Calculated properties

When monoclinic C₁₄H₂₄Si₂ in C2/m is calculated with DSH, the calculated energy gap is 7.67 eV.

When La4AsSe3 in R-3m is calculated with DFT (r2SCAN), the cell volume per atom is 28.7 Å³ per atom.

When triclinic MgCd₃ZnS₃Se₂ in P1 (47% unlike-species pairs, P1 ordering) is calculated with TASK, the calculated energy gap is 2.72 eV.

When chalcopyrite MgSnSb₂ is calculated with DFT-PBEsol, the Voigt–Reuss–Hill shear modulus is 15.74 GPa, the VRH Young's modulus is 41.67 GPa, the stiffness matrix element C11 is 52.88 GPa, the stiffness matrix element C12 is 32.50 GPa and the stiffness matrix element C13 is 32.59 GPa.

When C16H8Br2As2O2 in P21/c is calculated with DFT (LDA) (remark: doubtful: the cells may differ in a second way, such as a distortion that only some of them made, so their differences needn't come from the stated change), the calculated smallest direct gap is 0.792 eV.

We ran HSEsol on orthorhombic InAl₃N₂As₂ in Cmm2 and found that its electronic DOS in a window of about ±0.2 eV centered on the Fermi energy is 0.177 states/eV per atom.

We ran DFT-PBEsol on orthorhombic CsRbCu₂SSe in Amm2 and found that its cell volume per atom is 32.6 Å³ per atom.

When tetradymite-type Bi2Te2Se in R-3m (+1.5% uniaxial strain along [1-100]) is calculated with DFT (LDA), the cell volume per atom is 31.3 Å³ per atom.

We ran EAM (force field) on hexagonal Pt₇Pd₂ in P-62m and found that its stiffness matrix element C44 is 26.19 GPa, its Poisson's ratio (Voigt–Reuss–Hill average) is 0.420, its longitudinal sound speed in the polycrystalline material is 3.862 km/s, its vt (polycrystal) is 1.433 km/s and its elastic Debye temperature θD is 195.5 K.

We ran DFT-PBEsol on tetragonal Ba₂RuZnO₆ in I4/mmm (lattice parameters set to Sr₂RuZnO₆ values) and found that its longitudinal sound speed in the polycrystalline material is 6.367 km/s, its vt (polycrystal) is 3.319 km/s and its elastic Debye temperature θD is 482.2 K.

We ran DFT (r2SCAN) on HfZrSi2O8 in Cm and found that its cell volume per atom is 12.1 Å³ per atom.

We ran DFT (r2SCAN) on C15 CaRh₂ and found that its calculated energy gap is 0.00 eV. In experiments on it, the band gap is 0 eV (a metal, no gap).

We ran DFT (r2SCAN) on Cd6Zn2Se5Te3 in P3m1 and found that its ΔHf is -0.66 eV per atom.

We ran DFT (r2SCAN) on spinel trinickel tetraselenide and found that its electronic DOS in a window of about ±0.4 eV centered on the Fermi energy is 0.604 states/eV per atom.

We ran HSE06+D3 on Ga4Al4Se7S in P3m1 (+3% biaxial strain in the (0001) plane) and found that its cell volume per atom is 25.8 Å³ per atom.

We ran hybrid DFT (HSE06) on rhombohedral Na₂CdSnCl₆ in R3 (remark: doubtful: it includes the strain energy of another functional's geometry) and found that its ΔHf is -1.41 eV per atom.

We ran r²SCAN+rVV10 on tetragonal YRhC in P4₂/mmc and found that its ΔHf is -0.56 eV per atom.

We ran AM05+SOC on orthorhombic copper metasilicate in Pmma (under biaxial strain of -2.4% in the (001) plane, other dimensions fixed) (remark: not the ground state) and found that its net magnetization is 0.20 Bohr magnetons per atom.

When rhombohedral CrAs₂Se₆ in R3 (ε_biax = +0.8% in the (0001) plane) is calculated with hybrid DFT (HSE06), the calculated energy gap is 0.00 eV.

When tetragonal TaMoRu₃Co₃ in P-4m2 (sheared by +2.25% between the [100] and [001] axes) is calculated with DFT-PBEsol, the calculated energy gap is 0.00 eV.

When trigonal Mg₃Pd₄Ga₂ in P-3m1 (ε_biax = +1.2% in the (0001) plane) is calculated with optB86b-vdW, the electronic DOS in a window of about ±0.2 eV centered on the Fermi energy is 0.367 states/eV per atom.

When monoclinic C₆H₄ClNO in P2₁ is calculated with GAM, the calculated smallest direct gap is 0.702 eV.

When tetragonal PbSi₃C₂Ge₂ in P-4m2 is calculated with hybrid DFT (HSE06), the electronic DOS in a window of about ±0.2 eV centered on the Fermi energy is 0.144 states/eV per atom.

We ran hybrid DFT (HSE06) on Y3ScGa2Se6 in Cm (+0.8% biaxial strain in the (100) plane) and found that its electronic DOS in a window of about ±0.4 eV centered on the Fermi energy is 0.398 states/eV per atom, its strain energy Es is 0.956 meV per atom and its average in-plane stress (σxx + σyy)/2 (tensile > 0) is 0.795 GPa.